First-principles data

AlCo6InN2 (space group P4/mmm) was studied in PBEsol, where its volume equals 10 Å³/atom.
ScYAl2O6 (space group P4/mmm) was studied in LDA, where its volume equals 9 Å³/atom.
Pb2CoCdO4 (space group P4/mmm) was studied in rVV10 (remark: doubtful), where its volume equals 16 Å³/atom.
Within r²SCAN+rVV10, tetragonal CuPb₂TeO₆ (space group I4/m, no. 87) (+2% biaxial strain in the (001) plane) is found to have a volume of 13 Å³/atom.
Measurements on InF3 (R-3c) find a volume of 15.19 Å³/atom (diffraction). rhombohedral InF₃ (space group R-3c, no. 167) was studied in PET-OMat-S (machine-learned potential), where its volume equals 16 Å³/atom.
orthorhombic TiZr₂HfN₄ (space group Pmm2, no. 25) (+1.5% biaxial strain in the (001) plane) was studied in MACE-MPA-0 (machine-learned potential), where its volume equals 12 Å³/atom.
rhombohedral ZnMgO₂ (space group R3m, no. 160) (at 2 GPa) was studied in LDA, where its volume equals 11 Å³/atom.
In the lab, unstrained YN (Fm-3m) shows a volume of 14.50 Å³/atom (diffraction). rock-salt YN (space group Fm-3m) (-1.5% uniaxial strain along [110]) was studied in PBE, where its volume equals 15 Å³/atom.
monoclinic Co₃Fe₄Mn (space group Pm, no. 6) (-1% uniaxial strain along [001]) was studied in PET-OMat-S (machine-learned potential), where its volume equals 11 Å³/atom.
In experiments on SiC (F-43m) at ambient pressure, the volume is 10.35 Å³/atom (diffraction). beta-SiC (at 10 GPa) was studied in GFN1-xTB (tight binding), where its volume equals 11 Å³/atom.
monoclinic Ti₃SiO₈ (space group C2/m, no. 12) (-0.8% biaxial strain in the (001) plane) was studied in GFN1-xTB (tight binding), where its volume equals 9 Å³/atom.
Experimentally, unstrained Ga4GeO8 (C2/m) has a volume of 10.84 Å³/atom (diffraction). Within GFN1-xTB (tight binding), alpha-Ga₄GeO₈ (+2% biaxial strain in the (010) plane) is found to have a volume of 12 Å³/atom.